First-principles data

| Formula | Symmetry | System | Functional | Remark | Computed E$_{g}$ [eV] | lab value |
|---|---|---|---|---|---|---|
| NiAs-type NbS | - | (11$\bar{2}$0) face, slab thickness = 4.9 Å | DFT-r2SCAN | - | 0.00 | - |
| CaMgPd intermetallic | Pnma | (001) face, slab thickness = 12.6 Å | DFT-HSE06 | - | 0.00 | - |
| DyNiIn$_{2}$ intermetallic | Cmcm | (001) face, slab thickness = 3.7 Å | r2SCAN+SOC | - | 0.00 | - |
| Ta$_{5}$Pt intermetallic | Cmmm | (010) face, slab thickness = 6.7 Å | DFT-HSE06 | - | 0.00 | - |
| Sc2TiAs3 | I4/mmm | (110) surface, 5.3 Å film | WC | - | 0.00 | - |
| Nb2PdAl3 | P63/mmc | (10-10) surface, 13.5 Å film | DFT-PBEsol | - | 0.00 | - |
| LiMoOsAl | F-43m | - | optB86b-vdW | - | 0.00 | - |
| ScZrPSe | R3m | (11$\bar{2}$0) face, slab thickness = 5.5 Å | HISS | - | 0.00 | - |
| SiGe | P4$_{1}$22 | - | DFT-PBEsol | - | 0.33 | Si0.5Ge0.5 (alloy, amorphous): optical gap 1.45 eV (film, hydrogenated a-Si,Ge:H, about 50 at.% Ge, glow discharge, Tauc plot) |
| Ta$_{2}$NbW$_{2}$Mo$_{2}$ intermetallic | Amm2 | - | DFT-r2SCAN | - | 0.00 | - |
| Al$_{4}$AsSb$_{3}$ | P3m1 | (11$\bar{2}$0) face, slab thickness = 6.4 Å | DFT-HSE06 | - | 1.18 | - |
| niobium titanium carbide (NbTi$_{2}$C$_{3}$) | P$\bar{3}$m1 | (10$\bar{1}$0) face, slab thickness = 10.7 Å | DFT-r2SCAN | - | 0.00 | - |
| Al$_{2}$SSe$_{2}$ | Imm2 | (100) face, slab thickness = 11.4 Å | DFT (LDA) | - | 2.42 | - |
| Cu$_{3}$AsS$_{4}$ | Fmm2 | - | DFT-HSE06 | - | 0.79 | Cu3AsS4 (Pmn21): band gap 1.36 eV |
| GaAl$_{2}$PSb$_{2}$ | Cm | - | HSEsol | - | 1.31 | - |
| W$_{2}$Co intermetallic | I4/mcm | (101) face, slab thickness = 11.1 Å | DFT-PBEsol | - | 0.00 | - |
| MnZnCr$_{3}$AlSe$_{8}$ | R3m | - | HSE12 | - | 1.55 | - |
| Ba$_{4}$TeSeH$_{4}$ | Cmmm | - | DFT-HSE06 | - | 2.68 | - |
| Sc3Si | Pnma | (100) surface, 10.7 Å film | DFT-HSE06 | - | 0.00 | - |
| Hf$_{3}$Ti$_{3}$Ni$_{4}$Zn$_{2}$ intermetallic | I4/mmm | - | DFT-r2SCAN | - | 0.00 | - |
| Sc$_{3}$Sb$_{2}$S | P$\bar{3}$m1 | (10$\bar{1}$0) face, slab thickness = 13.6 Å | HSEsol+SOC | - | 0.00 | - |
| Pb2Bi2S5 | P-3m1 | - | DFT-HSE06 | - | 1.30 | - |
| V$_{7}$Mo$_{2}$ intermetallic | C2/m | - | DFT-HSE06 | - | 0.00 | - |
| strontium ruthenium phosphide (SrRuP) | P4/nmm | (100) face, slab thickness = 10.0 Å | r2SCAN+SOC | - | 0.00 | - |
| AgGa$_{2}$AsSe$_{2}$ | F222 | - | DFT-r2SCAN | - | 0.33 | - |
| anticotunnite Mg$_{2}$Si | - | (001) face, slab thickness = 4.0 Å | HISS | - | 0.41 | bulk Mg2Si (antifluorite, Fm-3m): band gap 0.77 eV (0 K, indirect) |
| Li$_{4}$SrBi$_{2}$ intermetallic | R$\bar{3}$m | (10$\bar{1}$0) face, slab thickness = 6.9 Å | HSE12 | - | 0.00 | - |
| GaBP$_{2}$ | P3m1 | - | DFT-PBEsol | doubtful: the gap is so narrow that the bands may be crossed or inverted | 0.02 | - |
| KSnH | Ama2 | - | sX-LDA | - | 0.51 | - |
| hafnium titanium nickel germanide (HfTiNi$_{2}$Ge$_{2}$) | Cm | - | DFT-HSE06 | - | 0.78 | - |
| niobium selenide (NbSe$_{3}$) | P2$_{1}$/m | - | DFT (LDA) | - | 0.00 | - |
| SrMg$_{2}$PtGa intermetallic | I4mm | (100) face, slab thickness = 6.6 Å | DFT-HSE06 | - | 0.00 | - |